Computed values

Q: What does GFN1-xTB (tight binding) give for Mo2S3Se [P21/m] (+2.4% biaxial strain in the (001) plane, other dimensions held) (remark: doubtful: it relaxed to a cell whose proportions differ from the given one's by over 8%)?
A: The strain energy is 11.54 meV atom⁻¹ and the average in-plane normal stress (+ tensile, − compressive) is 3.980 GPa.

Q: What does DFT (LDA) give for cubic NiO (nickel(II) oxide) [F-43m]?
A: The mass density is 6.106 g/cm³, the mean distance to the closest neighbouring atom is 1.876 Å, the a is 4.331 Å and the ⟨dNN⟩ (Ni site, 4-fold coordination) is 1.876 Å.
Measurements on NiO (bunsenite, Fm-3m) find a density of 6.67 g/cm³.

Q: What does r2SCAN+rVV10 give for trigonal Cd4SeTe3 [P3m1] (biaxially strained by +2% in the (0001) plane)?
A: The harmonic mean of the directional hole effective masses is 0.229 m₀.

Task: estimate the PBE0@PBE result for tetragonal Al4AsSb3 [I-42m] (biaxially strained by +1.2% in the (001) plane).
Answer: theoretical bandgap energy 2.10 eV

Q: What does DFT (LDA) give for trigonal Hg6SSe2Te3 [P3m1] (under +1.8% shear between [0001] and [1-100])?
A: The theoretical bandgap energy is 0.00 eV.

Task: estimate the PET-OMat-S (machine-learned potential) result for CdZrBi2 [R-3m].
Answer: elastic stiffness c11 56.99 GPa, elastic stiffness c12 39.58 GPa, elastic stiffness c13 9.49 GPa, elastic stiffness c33 30.25 GPa and elastic stiffness c44 1.22 GPa

Task: estimate the DFT (PBE) result for orthorhombic Sc3TaO7 [C222_1] (under biaxial strain of +1.6% in the (010) plane, other dimensions fixed).
Answer: electron effective mass m* 1.45 m₀

Task: estimate the SevenNet-0 (machine-learned potential) result for orthorhombic InGa3As4 [Amm2] (remark: without LO-TO splitting).
Answer: maximum zone-center phonon frequency (no LO-TO splitting) 218 cm^-1

Q: What does DFT (PBEsol) give for tetragonal Ba2FeNbO6 (BFN) [P4/mmm] (biaxially strained by +1% in the (001) plane)?
A: The magnetic moment is 0.40 μ_B/atom.

Q: What does DFT (PBEsol) give for TiMoCo6 [P-6m2]?
A: The mean atomic volume is 11.0 Å^3/atom.

Task: estimate the DFT (LDA) result for trigonal GdAlO3 (gadolinium aluminate) [P3m1].
Answer: theoretical bandgap energy 2.20 eV
Experiment gives GdAlO3 (Pnma) an optical gap of 7.08 eV (host exciton energy).

Q: What does DFT (LDA) give for Sr2BiNbO6 [I4/m] (at 7.5 GPa)?
A: The electron effective mass m* is 0.56 m₀.

Task: estimate the PBE+rVV10L result for trigonal WSeTe [P3m1] (under biaxial strain of -3.6% in the (0001) plane, other dimensions fixed).
Answer: strain energy 39.39 meV atom⁻¹ and average in-plane normal stress (+ tensile, − compressive) -8.165 GPa

Q: What does LAK give for C14 ZrMn2?
A: The density of electronic states g(E) within roughly 0.4 eV on either side of the Fermi level is 0.881 states/eV per atom and the spin polarisation near the Fermi level is 4.23 %.

Task: estimate the GLLB-SC result for Mg2Hg2Se3Te [Cm].
Answer: electron effective mass m* 0.13 m₀

Task: estimate the DFT (PBE) result for tetragonal Ba2ZrTiO6 [P4/mmm] (biaxially strained by -0.75% in the (001) plane).
Answer: electron effective mass m* 0.65 m₀

Q: What does PBE0 give for YYbAl2O6 [P-3m1] (remark: 4f levels left out)?
A: The theoretical bandgap energy is 6.15 eV.

Q: What does DFT (r2SCAN) give for a freestanding sheet of Sn4S5Se3 (remark: doubtful)?
A: The IP is 6.40 eV.

Q: What does DFT (PBE) give for tetragonal PbTiO3 [P4mm] (-1.5% uniaxial strain along [110]) (remark: doubtful)?
A: The electron effective mass m* is 1.04 m₀.

Task: estimate the DFT (PBEsol) result for trigonal InGaAlP3 [P3m1].
Answer: elastic stiffness c13 42.25 GPa, elastic stiffness c33 156.7 GPa and elastic stiffness c44 36.83 GPa

Q: What does PET-OMat-S (machine-learned potential) give for tetragonal CrMoC [I-4m2]?
A: The lowest optical phonon frequency at Γ (imaginary shown as negative) is 112.1 cm^-1.

Q: What does GFN1-xTB (tight binding) give for monoclinic Pb6SSe2Te3 [C2] (biaxially strained by +2.4% in the (100) plane)?
A: The strain energy is 7.171 meV atom⁻¹ and the average in-plane normal stress (+ tensile, − compressive) is 1.577 GPa.

Task: estimate the DFT (r2SCAN) result for YGaAl2N4 [P-42m].
Answer: ΔEf -1.25 eV per atom

Task: estimate the RPBE result for orthorhombic Zr4CN3 [Cmmm] (biaxially strained by -0.75% in the (001) plane).
Answer: theoretical bandgap energy 0.00 eV